* CsTl4I5 (P4/mmm): DD-RSH-CAM with spin-orbit coupling calculated band gap 2.27 eV
* Ca2C (Fm-3m): DD-r2SCANH calculated band gap 0.87 eV
* Sn2Sb2Te5 (P-3m1, trigonal): r2SCAN+rVV10 magnetic moment 0.00 μB/atom
* MgAlF5 (Immm, orthorhombic): DFT-HSE06 calculated least direct gap 9.30 eV, density 3.04 g/cm³, energy above competing phases 39 meV/atom
* C2HO2NS2 (P2_1/c, monoclinic): r2SCAN+D4 formation energy -0.47 eV/atom
* NiFeVO4 (P4_122, tetragonal): r2SCAN+U volume 10.4 Å³/atom
* CoPd2Pt2 (I4/mmm, tetragonal): DFT-r2SCAN (remark: the magnetic order is undecided) largest atomic moment 2.29 μB, magnetisation 0.54 T, size of the spin polarisation at Fermi level 49 %, lead of parallel spins over the best other order 2 meV per magnetic atom
* Li2CaGe (Pmmn, orthorhombic): DFT-HSE06 magnetic moment 0.00 μB/atom
* BiMg2AlS5 (P3m1, trigonal): DD-RSH-CAM with spin-orbit coupling calculated excess of the least direct gap over the band gap by DD-RSH-CAM 0.15 eV
* β2-Na2ThF6: DFT-r2SCAN electronic permittivity by r2SCAN 2.29
* Sn2P2Se6 (tin hexaselenohypodiphosphate) (R-3, rhombohedral): HSE06+D3 calculated least direct gap 1.66 eV, density 4.98 g/cm³, energy above competing phases 52 meV/atom [experiment: Sn2P2Se6 (phase not stated): density 5.08 g/cm³ (monoclinic); Sn2P2Se6 (Pc): band gap 2.0 eV (77 K)]
* NiReF6 (I4/m): PBE+U magnetic moment 0.00 μB/atom